Task: estimate the DFT-PBEsol result for Cu6TaVSe8 (P-4m2) (ε_biax = +2% in the (001) plane).
Answer: length of lattice vector a 8.018 Å, c lattice constant 5.515 Å, mass per unit volume 5.830 g/cc, average nearest-neighbor distance ⟨dNN⟩ 2.396 Å, shortest Cu–neighbor distance in the first coordination shell 2.392 Å and maximum first-shell bond length around copper 2.451 Å

Q: What does DFT-r2SCAN give for A15 V3Ge (uniaxial [111] strain of +3%)?
A: The length of lattice vector a is 4.755 Å, the mass per unit volume is 6.970 g/cc, the average nearest-neighbor distance ⟨dNN⟩ is 2.447 Å, the shortest V–neighbor distance in the first coordination shell is 2.379 Å, the maximum first-shell bond length around vanadium is 2.996 Å and the average lateral strain is -1.031 %.
In experiments on unstrained V3Ge (Cr3Si type, Pm-3n), a = 4.783 Å.

Q: What does DFT-PBE give for rock-salt CsBr?
A: The length of lattice vector a is 7.387 Å, the mass per unit volume is 3.507 g/cc, the average nearest-neighbor distance ⟨dNN⟩ is 3.693 Å, the shortest Cs–neighbor distance in the first coordination shell is 3.693 Å and the maximum first-shell bond length around cesium is 3.693 Å.
As measured, it has a = 7.23 Å (β, rock-salt). As measured, CsBr (CsCl structure, Pm-3m) has a density of 4.456 g/cm³.

Task: estimate the DFT-PBE result for ordered Hf0.5Ti0.5O2 (P21) (uniaxial [100] strain of +0.5%).
Answer: length of lattice vector a 5.031 Å, lattice constant b 5.053 Å, c lattice constant 5.188 Å, mass per unit volume 7.419 g/cc, average nearest-neighbor distance ⟨dNN⟩ 1.993 Å and shortest Ti–neighbor distance in the first coordination shell 1.872 Å
When unstrained Hf0.5Ti0.5O2 (Pbcn) is measured, the density is 7.21 g/cm³.

Q: What does DFT-PBE give for Zn4AlVO8 (P2/m) (uniaxial [001] strain of +2.4%)?
A: The length of lattice vector a is 5.221 Å, the lattice constant b is 2.965 Å, the c lattice constant is 9.653 Å, the mass per unit volume is 5.211 g/cc, the average nearest-neighbor distance ⟨dNN⟩ is 1.912 Å and the shortest Al–neighbor distance in the first coordination shell is 1.946 Å.

Task: estimate the DFT (LDA) result for C40 TaSi2 (P6222).
Answer: length of lattice vector a 4.747 Å, c lattice constant 6.528 Å, mass per unit volume 9.273 g/cc and average nearest-neighbor distance ⟨dNN⟩ 2.556 Å
In the lab, it shows a = 4.773, c = 6.552 Å (CrSi2 type) and a density of 9140 kg/m³, or 9.14 g/cm³ (C40).

Q: What does PBE+D3(BJ) give for ZrTe2 (P-3m1)?
A: The length of lattice vector a is 3.876 Å, the c lattice constant is 6.541 Å, the mass per unit volume is 6.762 g/cc, the average nearest-neighbor distance ⟨dNN⟩ is 2.887 Å, the shortest Zr–neighbor distance in the first coordination shell is 2.887 Å and the maximum first-shell bond length around zirconium is 2.887 Å.
Experimentally, ZrTe2 (P-3m1) has a = 3.952, c = 6.66 Å (hexagonal) and a density of 6.38 g/cm³.

Task: estimate the DFT-PBE result for In2GaP2As (Cm).
Answer: length of lattice vector a 15.48 Å, lattice constant b 4.144 Å, c lattice constant 9.927 Å, mass per unit volume 4.730 g/cc, average nearest-neighbor distance ⟨dNN⟩ 2.499 Å and ∠(a, c) of the conventional cell 105.9 °

Task: estimate the DFT-PBE result for Fe3Ni5 (Pmm2) (+1% biaxial strain in the (001) plane).
Answer: length of lattice vector a 2.533 Å, lattice constant b 7.123 Å, c lattice constant 5.034 Å, mass per unit volume 8.427 g/cc, average nearest-neighbor distance ⟨dNN⟩ 2.488 Å and shortest Ni–neighbor distance in the first coordination shell 2.467 Å

Q: What does DFT-PBE give for CaMn2As2 (P-3m1) (ε_biax = +2% in the (0001) plane)?
A: The length of lattice vector a is 4.242 Å, the c lattice constant is 6.891 Å, the mass per unit volume is 4.635 g/cc, the average nearest-neighbor distance ⟨dNN⟩ is 2.566 Å, the shortest Ca–neighbor distance in the first coordination shell is 3.046 Å and the maximum first-shell bond length around calcium is 3.046 Å.
Measurements on unstrained CaMn2As2 (trigonal CaAl2Si2-type, P-3m1) find a = 4.238, c = 7.033 Å (300 K, hexagonal setting, powder XRD Rietveld).

Task: estimate the DFT-PBEsol result for Ta2NbVC3 (R3m) (P = 15 GPa).
Answer: length of lattice vector a 3.033 Å, c lattice constant 29.06 Å, mass per unit volume 11.66 g/cc, average nearest-neighbor distance ⟨dNN⟩ 2.112 Å, shortest V–neighbor distance in the first coordination shell 1.996 Å and maximum first-shell bond length around vanadium 1.996 Å

Task: estimate the DFT-PBE result for Pt3Hg3Ga2 (Pm).
Answer: length of lattice vector a 5.087 Å, lattice constant b 4.024 Å, c lattice constant 8.238 Å, mass per unit volume 13.14 g/cc, average nearest-neighbor distance ⟨dNN⟩ 2.650 Å and ∠(a, c) of the conventional cell 96.24 °